Calculated properties

Q: What does r2SCAN meta-GGA give for ordered Mg0.375Zn0.625Se (Pm)?
A: The effective mass of electrons is 0.16 mₑ.

Q: What does PET-MAD-S 1.6 (machine-learned potential) give for NaAu2 (Fd-3m) (-1.5% biaxial strain in the (001) plane) (remark: without LO-TO splitting)?
A: The top zone-centre optical mode is 204 cm⁻¹.

Q: What does DFT-LDA give for B2 FeRh?
A: The density of states within about 0.2 eV of the Fermi energy is 0.950 states/eV per atom, the mean carrier speed at the Fermi energy is 3.138 10⁵ m/s, the DOS spin polarization near EF is -77.37 % and the maximum spin magnetic moment on a single atom is 3.176 μB.
Experimentally, it has an ordered moment of 3.3 μB (for Fe, neutron diffraction).

Task: estimate the DFT (PBEsol) result for intermetallic Co3Cu3Sn2 (Amm2).
Answer: first-shell Sn bond distance (max.) 2.696 Å

Task: estimate the DFT (PBE) result for Ni2In-type Mn2Sn (P63/mmc) (+1% uniaxial strain parallel to [1-100]).
Answer: length of lattice vector a 4.523 Å, volumetric mass density 7.898 g/cm^3, min. Mn–1NN distance 2.600 Å, first-shell Mn bond distance (max.) 2.974 Å and mean lateral strain ε_lat -0.309 %
Measurements on unstrained Mn2Sn (P63/mmc) find a = 4.38, c = 5.5 Å (diffraction).

Task: estimate the WC result for InSn2N (indium tin nitride) (P63/mmc) (remark: doubtful: the k-mesh, or the interpolation on it, may be too coarse).
Answer: density of states within about 0.2 eV of the Fermi energy 0.356 states/eV per atom

Q: What does MACE-MPA-0 (machine-learned potential) give for ordered Ge1.5Si1.5N4 (Cc) (10 GPa)?
A: The volume is 11.1 Å³ per atom.

Task: estimate the DFT (PBEsol) result for CoCu (Fd-3m).
Answer: magnetic moment 0.80 μB/atom

Task: estimate the GFN1-xTB (tight binding) result for SiC (Cm).
Answer: density of states within about 0.2 eV of the Fermi energy 0.189 states/eV per atom

Q: What does MS2 give for an atomically thin sheet of GeO?
A: The electron affinity is 3.47 eV.

Q: What does PBE+D3(BJ) give for TaPtAs2Br2 (Pm)?
A: The density of states within about 0.2 eV of the Fermi energy is 0.364 states/eV per atom.

Task: estimate the DFT (PBEsol) result for alpha-CsPbBr3.
Answer: theoretical E_gap 1.69 eV